## BaCdBiBr [P4/nmm]
vdW-DF-C09 results
average DOS within approximately ±0.2 eV of the Fermi level: 0.169 states/eV per atom

## MgAg2SiSe4 [I-42m]
mBEEF results
average electron effective mass: 0.19 m0

## Sc5PdAl4 [P4/mmm], on the lattice of Sc5PdGa4
PBEsol results
shear modulus (VRH average): 44.01 GPa
E_Hill: 114.8 GPa
elastic stiffness coefficient c11: 119.0 GPa
elastic stiffness coefficient c12: 92.57 GPa
elastic stiffness coefficient c13: 84.02 GPa
elastic stiffness coefficient c33: 119.6 GPa

## C8H9NSe [P-1], +1.5% biaxial strain in the (001) plane, other dimensions held
PET-OMat-S+D3(BJ) (machine-learned potential) results
remark: doubtful: the cell isn't fully relaxed
energy relative to the unstrained structure: 0.397 meV/atom
⟨σ_∥⟩ (tension positive): 0.325 GPa

## FeCd2SeTe2 [C2/m]
HSE06 results
net spin moment: 0.1 Bohr magnetons per atom

## C4H20Al4Cl2P2O6 [P-1]
rVV10 results
remark: doubtful: the cell isn't fully relaxed
lowest q = 0 optical phonon frequency ν_opt (minus sign if imaginary): 53.76 cm^-1

## AlB2 [P6/mmm]
LDA results
lowest q = 0 optical phonon frequency ν_opt (minus sign if imaginary): 311.1 cm^-1

## Mo6PtNi2 [P-3m1]
PET-OMat-S (machine-learned potential) results
lowest q = 0 optical phonon frequency ν_opt (minus sign if imaginary): -43.11 cm^-1

## CaSnO3 [P4/mbm], on the lattice of CaZrO3
HSE06+BSE results
optical reflectivity at a wavelength of 589 nm: 12.20 %
refractive index at 589 nm: 2.073

## MgAgZn2S4 [Ama2]
PET-OMat-S (machine-learned potential) results
bulk modulus K: 61 GPa

## Ba4Zn6AlTlSn8 [I-42m]
SOGGA results
remark: doubtful
average DOS within approximately ±0.4 eV of the Fermi level: 0.275 states/eV per atom

## Au2Ag3 [Immm], +3.6% shear strain between [010] and [100]
PBEsol results
average DOS within approximately ±0.2 eV of the Fermi level: 0.242 states/eV per atom
energy relative to the unstrained structure: 3.274 meV/atom
shear stress: 1.752 GPa

## FeAl5 [P-62m], spins alternating (10-10) planes
r2SCAN results
volume per atom: 14 Å3/atom

## Tl2LiGaF6 [Fm-3m]
HSE06 results
theoretical VBM–CBM gap: 5.5 eV

## ScRhGaAl4 [P4/mmm]
PET-OMat-S (machine-learned potential) results
bulk modulus K: 97 GPa

## Mg3Pt4Al [I4/mmm]
r2SCAN results
ρ_calc: 12.09 g/cc
average distance from each atom to its closest neighbor: 2.687 Å
lattice parameter along the a axis: 4.149 Å
lattice parameter c: 14.05 Å
average nearest-neighbor distance at the 14-coordinate Pt site: 2.894 Å

## CaCuFeGe2 [I-4m2], +2.4% biaxial strain in the (001) plane
LDA results
remark: not the ground state
average DOS within approximately ±0.2 eV of the Fermi level: 0.749 states/eV per atom
spin polarisation near the Fermi level: -33.71 %
largest local spin magnetic moment μ_spin: 1.844 μB

## VSiC2 [R3m]
r2SCAN results
formation energy from the elements: 0.0 eV atom⁻¹

## MoRu2Al6 [Fmmm]
SevenNet-l3i5 (machine-learned potential) results
remark: without LO-TO splitting
highest optical phonon frequency at Γ: 367 cm^-1

## CdZn5 [Cmmm]
PBEsol results
average DOS within approximately ±0.2 eV of the Fermi level: 0.302 states/eV per atom

## W2N3 [P6_3/mmc], +2.4% uniaxial strain along [0001]
MS-PBEl results
average DOS within approximately ±0.2 eV of the Fermi level: 0.371 states/eV per atom

## TaPdCuIn [F-43m]
PET-OMat-S (machine-learned potential) results
volume per atom: 16 Å3/atom

## HgCdSSe [P3m1]
Stillinger-Weber (force field) results
remark: without LO-TO splitting
highest optical phonon frequency at Γ: 345 cm^-1

## Sc4AgZn2Al [C2/m], R-3m order
r2SCAN results
lattice parameter along the a axis: 8.260 Å
lattice constant b: 4.767 Å
lattice parameter c: 8.259 Å
ρ_calc: 4.824 g/cc
average distance from each atom to its closest neighbor: 2.905 Å

## Sc3CoGa3Ge2 [P-62m]
r2SCAN results
elastic stiffness coefficient c33: 207.5 GPa
elastic stiffness coefficient c44: 95.02 GPa
Poisson's ratio (Voigt–Reuss–Hill average): 0.211
polycrystalline P-wave velocity: 5.860 km s⁻¹
aggregate shear-wave velocity V_S: 3.546 km s⁻¹
Debye temperature Θ_D from the average sound velocity: 456.9 K

## CdI3 [C2], +2.4% biaxial strain in the (100) plane, other dimensions held
mBEEF results
remark: doubtful
average electron effective mass: 1.63 m0

## Hf2MnCdC [P4/mmm]
PBEsol results
volume per atom: 15 Å3/atom

## Cs4KCuO2Te [P4/mmm], on the lattice of Cs4KCuO2Se
r2SCAN results
bulk modulus K: 25 GPa

## wurtzite CdS
HSE06 results
volume per atom: 26 Å3/atom
lab value: volume = 25.12 Å³/atom (diffraction)

## Cr2P2O7 [P2_1/c]
PBEsol results
net spin moment: 0.7 Bohr magnetons per atom

## Mg2Sc3GaO8 [R-3m]
HSE06 results
theoretical VBM–CBM gap: 5.5 eV

## NbPt2SSe5 [P3m1]
rev-vdW-DF2 results
volume per atom: 21 Å3/atom